First-principles data

## ordered In0.75Ga0.25Se (P21/m, #11), two-dimensional structure, 2-layer
HSE06@PBE results
electron affinity χ: 4.25 eV

## Li2ScTa (Pmm2)
MACE-MPA-0 (machine-learned potential) results
shear modulus (VRH average): 20.35 GPa
modulus of elasticity (Hill average): 53.69 GPa

## CaMgHfGe2 (Cmmm)
DFT (PBE) results
remark: doubtful: it includes the strain energy of another functional's geometry
heat of formation: -0.47 eV atom⁻¹

## InBN2 (P3m1, #156)
PW91 results
conduction-band effective mass: 0.16 m₀

## alpha-cristobalite SiO2 (P41212, #92), (001) face, d_slab = 7.1 Å
PW91 results
E_vac − E_VBM: 8.20 eV
experiment: SiO2 (amorphous): ionisation energy = 9.4 eV

## rocksalt ScSb, (001) face, d_slab = 8.8 Å
RPBE results
E_vac − EF: 4.00 eV

## A15 Mo3Al (Pm-3n, #223)
DFT (PBE) results
near-Fermi-level density of states (DOS, window half-width ≈ 0.4 eV): 0.450 states/eV per atom

## B20 MnSi (P213, #198), (001) face, d_slab = 6.7 Å
DFT (PBEsol) results
mean NN distance: 2.325 Å
z_max − z_min of the slab's atomic positions: 5.264 Å
minimum distance between any two atoms: 2.305 Å

## rocksalt PbSe
HSEsol results
calculated largest gap near EF: 0.858 eV
calculated energy gap between occupied and unoccupied states: 0.858 eV
experiment: band gap = 0.27 eV (cubic, 300 K)

## Cu, Co substitutional, on 1 of 27 sublattice sites
DFT (PBEsol) results
remark: doubtful
DOS spin polarization near EF: -21.40 %
M_tot per cell: 0.616 μB
largest local spin magnetic moment μ_spin: 0.708 μB

## NiIrGe (P4/nmm, #129), (001) face, d_slab = 18.3 Å
DFT (PBE) results
remark: doubtful: it includes the strain energy of another functional's geometry
surface energy σ: 1.51 J/m²

## Pt3S2Se4 (C2/m), Sb substituting for S, 1 in 6
PBE+D3(BJ) results
substitutional energy: 0.12 eV

## C54 TiSi2 (Fddd), (001) surface, 8.5 Å film
DFT-LDA results
E_vac − EF: 3.96 eV
experiment: TiSi2 (Fddd): work function = 4.53 eV (photoemission in ultrahigh vacuum)

## SrAl4 (I4/mmm, #139), Cs substitutional on Sr, on 1 of 5 sublattice sites
DFT (PBEsol) results
substitutional energy: 1.87 eV

## ordered Mg0.5Zn0.5Cl2 (P2/m, #10), two-dimensional structure, 1L nanosheet
GLLB-SC results
remark: doubtful
conduction-band effective mass: 0.69 m₀

## InAlAsSb (Pmm2, #25), neutral Sb-on-Al antisite, vs. pure elements, 32 atoms/cell
DFT (PBE) results
remark: doubtful
formation enthalpy: 1.51 eV

## BaSrHf2O6 (Cmmm, #65)
RPBE results
calculated largest gap near EF: 3.708 eV
calculated energy gap between occupied and unoccupied states: 3.708 eV

## Ca3VCAs2 (P-6m2), neutral As-on-C antisite, 28-atom cell
DFT (PBE) results
mean outward relaxation of the nearest neighbours around the defect: 0.506 Å
maximum host-atom displacement Δr_max: 0.506 Å

## PbSiGe2 (R3m, #160)
revPBE results
near-Fermi-level density of states (DOS, window half-width ≈ 0.4 eV): 0.137 states/eV per atom

## Li2AsPSe4 (P1, #1)
PW91 results
conduction-band effective mass: 0.34 m₀

## KO4Cl (Pnma), (001) surface, 10.9 Å film
DFT (PBEsol) results
surface energy σ: 0.11 J/m²

## KNa3In4Te8 (P422, #89)
r2SCAN meta-GGA results
conduction-band effective mass: 0.26 m₀

## In2Ga4AsSb5 (Pm, #6), neutral Sb-site vacancy (site 2 of 5), 24-atom simulation cell
DFT (PBEsol) results
near-Fermi-level density of states (DOS, window half-width ≈ 0.4 eV): 0.188 states/eV per atom

## C (Fd-3m, #227), (110) face, film thickness: 3.8 Å, termination: H
HSE06 hybrid DFT results
E_vac − E_VBM: 4.56 eV